Computed values

Formula & Space group & Case & Method & Calculated energy band gap [eV] & measured \\
\hline
Zn2As2O7 & C2/m & - & HSE03 & 3.36 & - \\
InGaS2 & - & sheet & HSEsol & 2.60 & - \\
Sb$_{3}$AgSn & Cm, No. 8 & keeping the In$_{3}$AgSn lattice & GGA-PBEsol & 0.00 & - \\
GeZr$_{3}$O$_{8}$ & P$\bar{4}$m2, No. 115 & - & HSE06@PBE & 2.23 & - \\
ZrTi$_{2}$GeO$_{8}$ & P2, No. 3 & -1.5% [010] uniaxial strain & HSE06 hybrid DFT & 4.30 & - \\
GeSi$_{3}$O$_{8}$ & Pmmm, No. 47 & -1.5% [001] uniaxial strain & GW (G0W0 from PBEsol) & 6.84 & - \\
TaVO$_{5}$ & P2/m, No. 10 & - & GLLB-SC & 2.26 & - \\
Mg3B5C & Amm2 & - & revPBE & 0.00 & - \\
K$_{2}$NaCl$_{3}$ & P$\bar{3}$m1, No. 164 & (0001) in-plane biaxial strain of +1.5%, no out-of-plane cell relaxation & HSE06@PBE & 6.32 & - \\
Si$_{2}$GeSn & P$\bar{4}$m2, No. 115 & +1.6% [110] uniaxial strain & DFT-LDA & 0.00 & - \\
Mg$_{2}$Pd$_{3}$O$_{8}$ & P6$_{3}$mc, No. 186 & shear strain of +1.12% between the [1$\bar{1}$00] and [0001] directions & PBE0@PBE & 3.21 & - \\
WMoS2Se2 & P-6m2 & -1.5% biaxial strain in the (0001) plane & PBE+D3(BJ) & 0.86 & WMoS2Se2 (alloy, P63/mmc): optical gap 1.74 eV (nanostructure, UV-Vis absorbance) \\